First-principles data

With optB88-vdW, we obtain for ZrNbCN [P4/mmm] a volume of 12 Å³/atom.
With r2SCAN+D3(BJ)-ATM, we obtain for InGa3N4 [Pm] a volume of 12 Å³/atom.
Calculations on La2O3 [P6/mmm] with MACE-MPA-0 (machine-learned potential) yield a volume of 23 Å³/atom. In experiments on La2O3 (Ia-3), the volume is 18.62 Å³/atom (diffraction).
Calculations on TiMoRh3Co3 [P4mm] (ε_biax = +0.8% in the (001) plane) with DFT (PBEsol) yield a volume of 13 Å³/atom.